How well do first-principles methods describe C4H2Cl2N2S (P21/c)?

Volume: calculated: r²SCAN+rVV10 14.09 Å³/atom | lab: 14.52 Å³/atom (100 K, diffraction)